First-principles data

DFT-r2SCAN gives Co₃Fe₃Ni(1 1 0) (I4mm) (8.7 Å thick layer) a theoretical VBM–CBM gap of 0.00 eV.
DFT-HSE06 gives beta-BiCsS₂(0 0 1) (P2₁/c) (10.8 Å thick layer) a theoretical VBM–CBM gap of 2.61 eV. In the lab, bulk BiCsS2 (β, CsSbS2 type, P21/c) shows a band gap of 1.43 eV.
DFT-r2SCAN predicts that a slab model of the (110) surface of KNa₂Sb (t ≈ 8 Å, outermost Na atoms replaced with Ag) has a theoretical VBM–CBM gap of 0.00 eV.
HSEsol gives the (110) surface of MoFe2Pt3 (P4/mmm) (3.8 Å film) a theoretical VBM–CBM gap of 0.00 eV.
DFT-r2SCAN gives BRh₃Sn (I4/mcm) a theoretical VBM–CBM gap of 0.00 eV.
HSE12s predicts that the (100) surface of KH2N (P21212) (9.2 Å film) has a theoretical VBM–CBM gap of 3.18 eV.
DFT-PBEsol gives FeMnTi₂(1 1 0) (P4/mmm) (8.3 Å thick layer) a theoretical VBM–CBM gap of 0.00 eV.
DFT-PBEsol predicts that Rb₄SSe₄Te (Cm) has a theoretical VBM–CBM gap of 0.77 eV.
DFT-HSE06 predicts that PtScY(101̄0) (P6̄2m) (12.2 Å thick layer) has a theoretical VBM–CBM gap of 0.00 eV.
DFT-r2SCAN gives Nb₈W(1 1 0) (I4/mmm) (6.9 Å thick layer) a theoretical VBM–CBM gap of 0.00 eV.
PBE0@PBE predicts that a sheet of orthorhombic GeS (Pnma) (2 layers) has a theoretical VBM–CBM gap of 2.67 eV. Experimentally, GeS (Pnma) has a band gap of 1.6 eV (nanostructure, 60 layers, absorption edge).
DFT-r2SCAN gives the (10-10) surface of Hf3IrAu2Al3 (P-62m) (17.3 Å film) a theoretical VBM–CBM gap of 0.00 eV.
HSE12s gives Ca₂Ni(0 1 0) (Pnma) (3.9 Å thick layer) a theoretical VBM–CBM gap of 0.00 eV.
optPBE-vdW gives AgAu₅Hf₄Pd₂ (I4mm) a theoretical VBM–CBM gap of 0.00 eV.
DFT-PBEsol gives AuCuSn (P4/nmm) a theoretical VBM–CBM gap of 0.00 eV.
r2SCAN+rVV10 predicts that Ca₃Si₄Zn₂(0 1 0) (C2/m) (8.2 Å thick layer) has a theoretical VBM–CBM gap of 0.00 eV.